formula  space group  system  measured  functional  remark  result
orthorhombic MnPd₃Ag₄  Immm  -  -  MACE-MPA-0 (machine-learned potential)  -  formation energy -0.11 eV/atom
tetragonal nickel tantalate (NiTa₂O₆)  P4₂/mnm  -  ordered moment = 1.93 μB (tri-rutile, for Ni, 2 K, neutron powder diffraction)  PBE0  -  largest spin moment on one atom 1.735 μB
hexagonal RhCo₇  P-6m2  -  -  BEEF-vdW  -  magnetic moment 1.54 μB/atom
trigonal Pb₂Bi₂Se₅  P-3m1  -  -  rev-vdW-DF2  -  volume 28.6 Å³/atom
rhombohedral NiMn₂TiO₆  R3  -  -  PET-OMat-S (machine-learned potential)  -  elastic constant C44 70.94 GPa; Poisson's ratio (Hill average) 0.298; longitudinal speed of sound in a polycrystal 7.339 km/s; transverse speed of sound in a polycrystal 3.939 km/s; elastic Debye temperature 596.9 K
Fe3Zn  Fm-3m  -  -  HSE06  doubtful: it includes the strain energy of another functional's geometry  formation energy 0.12 eV/atom
hexagonal RuGe  P6₃/mmc  started as NiAs type  -  vdW-DF3-opt2  -  density of states within about 0.2 eV of the Fermi level 0.572 states/eV per atom
tetragonal Ta₂CoPt₂CuAl₂  P-4m2  -  -  N12  -  magnetic moment 0.13 μB/atom
hexagonal TiPt₇  P-6m2  -  -  AM05  -  density of states within about 0.2 eV of the Fermi level 1.218 states/eV per atom
FeMnNi3  Cmcm  at 10 GPa  -  r2SCAN  -  density of states within about 0.2 eV of the Fermi level 0.498 states/eV per atom; spin polarisation near the Fermi level -43.17 %; largest spin moment on one atom 3.640 μB
hexagonal ZrAuGa  P-6m2  -  -  PET-MAD-S 1.6 (machine-learned potential)  -  elastic constant C44 78.80 GPa; Poisson's ratio (Hill average) 0.296; longitudinal speed of sound in a polycrystal 4.545 km/s; transverse speed of sound in a polycrystal 2.447 km/s; elastic Debye temperature 307.0 K
trigonal Sr₃Al₃Si₂SbO₁₄  P321  -  -  HSE06+BSE  -  binding energy of the lowest direct exciton 1.286 eV; energy of the lowest bright exciton 4.767 eV; refractive index at 589 nm with excitons 1.755
trigonal cesium hexafluoromanganate(IV) (Cs₂MnF₆)  P-3m1  +2% biaxial strain in the (0001) plane  -  B1WC  -  magnetic moment 0.33 μB/atom
CoNi12Cu3  P4/mmm  -  -  r2SCAN  -  density of states within about 0.4 eV of the Fermi level 1.047 states/eV per atom; spin polarisation near the Fermi level -67.66 %; shear modulus (Hill average) 93.55 GPa; Young's modulus (Hill average) 244.3 GPa; elastic constant C11 278.1 GPa; elastic constant C12 174.0 GPa
rhombohedral Ni₄Sn  R-3m  on the lattice of Cu4Sn  -  r2SCAN  -  magnetic moment 0.52 μB/atom
orthorhombic PbSi₅Ge₆  C222  -  -  PBEsol  -  theoretical band gap 0.19 eV
trigonal Cd₇ZnS₆Se₂  P3m1  -  -  SevenNet-0 (machine-learned potential)  -  lowest optical phonon at the zone centre (negative if imaginary) 13.52 cm⁻¹
tetragonal Fe₅CoPd₂Ni₂  P4/mmm  -2% biaxial strain in the (001) plane  -  HSE06  doubtful: the cell isn't fully relaxed  theoretical band gap 0.00 eV
NbPt3  Pm-3m  -  -  r2SCAN  -  formation energy -0.56 eV/atom
rhombohedral NbNi₃  R-3m  -  -  OFR2  -  theoretical band gap 0.00 eV
cubic Cr₁₁Si₅  Pm-3m  -  -  LDA  -  density of states within about 0.4 eV of the Fermi level 1.232 states/eV per atom; spin polarisation near the Fermi level -12.81 %; largest spin moment on one atom 0.785 μB
tetragonal Ni₉GeSb₂  P4/mmm  -2% uniaxial strain along [001]  -  r2SCAN  -  lattice constant a 3.675 Å; lattice constant c 10.65 Å; density 9.745 g/cm³; mean distance to the nearest neighbour 2.533 Å; shortest distance from Sb to its first shell of neighbours 2.593 Å; longest distance from Sb to its first shell of neighbours 2.599 Å
Hf5Cd4Al  P4/mmm  -  -  PBEsol  -  density of states within about 0.2 eV of the Fermi level 0.880 states/eV per atom
tetragonal Fe₇Pb  I4/mmm  -  -  HISS  -  theoretical band gap 0.00 eV